Simulation summary

compound & space group & case & experimental value & functional & result \\
\hline
willemite-II Si$_{3}$N$_{4}$ & - & - & Si3N4 (β, P63/m): density 3.187 g/cm³ (theoretical density from lattice) & PBEsol & volumetric mass density 3.462 g cm⁻³; average distance from each atom to its closest neighbor 1.748 angstrom; length of lattice vector a 6.457 angstrom; minimum nearest-neighbour distance for Si 1.748 angstrom \\
AuCu3-type YPt$_{3}$ & - & - & a = 4.075 Å (ordered Cu3Au type) & PBEsol & volumetric mass density 16.71 g cm⁻³; average distance from each atom to its closest neighbor 2.872 angstrom; length of lattice vector a 4.061 angstrom; mean bond length between the Y site and its 12 nearest neighbours 2.872 angstrom \\
TaNb3P4 & C2 & - & - & PBEsol & volumetric mass density 7.804 g cm⁻³; average distance from each atom to its closest neighbor 2.515 angstrom; length of lattice vector a 4.689 angstrom; unit cell dimension b 11.30 angstrom; lattice constant c 4.689 angstrom; β (conventional cell) 90.18 deg \\
CuGaSe$_{2}$ & R-3m, no. 166 & - & CuGaSe2 (chalcopyrite, I-42d): density 5.56 g/cm³ & r²SCAN & volumetric mass density 5.320 g cm⁻³; average distance from each atom to its closest neighbor 2.333 angstrom; length of lattice vector a 3.805 angstrom; lattice constant c 21.75 angstrom; mean bond length between the Se site and its 4 nearest neighbours 2.507 angstrom \\
AlSb & - & biaxially strained by -3% in the (110) plane & unstrained AlSb (F-43m): density 4.26 g/cm³ (300 K) & PBEsol & volumetric mass density 4.405 g cm⁻³; average distance from each atom to its closest neighbor 2.618 angstrom; minimum first-shell coordination distance d$_{min}$ of Al 2.618 angstrom; longest Al–X distance (X = first-shell neighbor) 2.648 angstrom; ε$_{zz}$ (z normal to the (110) plane) 2.195 % \\
Sc2GaAlN4 & R3m & - & - & PBEsol & volumetric mass density 5.028 g cm⁻³; average distance from each atom to its closest neighbor 2.138 angstrom; length of lattice vector a 3.058 angstrom; lattice constant c 29.69 angstrom; mean bond length between the Ga site and its 6 nearest neighbours 2.140 angstrom \\
zinc-blende BP & F-43m & -1.5% uniaxial strain along [110] & unstrained BP (sphalerite, F-43m): density 2.9 g/cm³ (low-temperature form) & PBEsol & volumetric mass density 3.038 g cm⁻³; average distance from each atom to its closest neighbor 1.944 angstrom; minimum first-shell coordination distance d$_{min}$ of P 1.944 angstrom; longest P–X distance (X = first-shell neighbor) 1.956 angstrom; average transverse strain 0.183 % \\
In$_{2}$GaAs$_{3}$ & P-3m1, no. 164 & - & - & PBEsol & volumetric mass density 6.814 g cm⁻³; average distance from each atom to its closest neighbor 2.742 angstrom; length of lattice vector a 3.940 angstrom; lattice constant c 9.501 angstrom; mean bond length between the As site and its 6 nearest neighbours 2.774 angstrom \\
cuprite (Cu$_{2}$O) & - & biaxially strained by -1% in the (001) plane & unstrained Cu2O (cuprite, Pn-3m): density 6.14 g/cm³ (298 K, specific gravity) & PBEsol & volumetric mass density 6.285 g cm⁻³; average distance from each atom to its closest neighbor 1.831 angstrom; minimum first-shell coordination distance d$_{min}$ of O 1.831 angstrom; longest O–X distance (X = first-shell neighbor) 1.831 angstrom; ε$_{zz}$ (z normal to the (001) plane) 1.778 % \\
Mg$_{2}$Si & Fm-3m, no. 225 & biaxially strained by +1% in the (110) plane & unstrained Mg2Si (Fm-3m): density 1.94 g/cm³ (300 K) & r²SCAN & volumetric mass density 1.978 g cm⁻³; average distance from each atom to its closest neighbor 2.744 angstrom; minimum first-shell coordination distance d$_{min}$ of Mg 2.744 angstrom; longest Mg–X distance (X = first-shell neighbor) 2.766 angstrom; ε$_{zz}$ (z normal to the (110) plane) -0.382 % \\
1T-NbTe$_{2}$ & P-3m1, no. 164 & - & NbTe2 (P-3m1): a = 3.66 Å (nanostructure); NbTe2 (hexagonal): density 7.6 g/cm³ (298 K) & PBEsol & volumetric mass density 7.589 g cm⁻³; average distance from each atom to its closest neighbor 2.782 angstrom; length of lattice vector a 3.629 angstrom; lattice constant c 6.679 angstrom; mean bond length between the Nb site and its 6 nearest neighbours 2.782 angstrom \\
ordered PbSe$_{0.5}$S$_{0.5}$ & P4/mmm, no. 123 & - & - & PBEsol & volumetric mass density 8.031 g cm⁻³; average distance from each atom to its closest neighbor 3.006 angstrom; avg. distance from Se to its 6 NNs 3.006 angstrom; avg. distance from S to its 6 NNs 3.006 angstrom \\
Ir3Pd & Pm-3m & - & - & PBEsol & volumetric mass density 20.01 g cm⁻³; average distance from each atom to its closest neighbor 2.716 angstrom; length of lattice vector a 3.841 angstrom; avg. distance from Pd to its 12 NNs 2.716 angstrom; avg. distance from Ir to its 12 NNs 2.716 angstrom \\
Ti2HfC3 & I4/mmm & - & - & PBEsol & volumetric mass density 7.978 g cm⁻³; average distance from each atom to its closest neighbor 2.138 angstrom; length of lattice vector a 3.129 angstrom; lattice constant c 13.19 angstrom; mean bond length between the Hf site and its 6 nearest neighbours 2.227 angstrom \\
rock-salt ZrN & Fm-3m & - & density 7.29 g/cm³, a = 4.577 Å (fcc) & PBEsol & volumetric mass density 7.410 g cm⁻³; average distance from each atom to its closest neighbor 2.276 angstrom; length of lattice vector a 4.552 angstrom; avg. distance from N to its 6 NNs 2.276 angstrom \\
B$_{4}$SbP$_{3}$ & P-43m, no. 215 & - & - & PBEsol & volumetric mass density 4.125 g cm⁻³; average distance from each atom to its closest neighbor 2.016 angstrom; length of lattice vector a 4.700 angstrom; avg. distance from P to its 4 NNs 1.994 angstrom; avg. distance from Sb to its 4 NNs 2.170 angstrom \\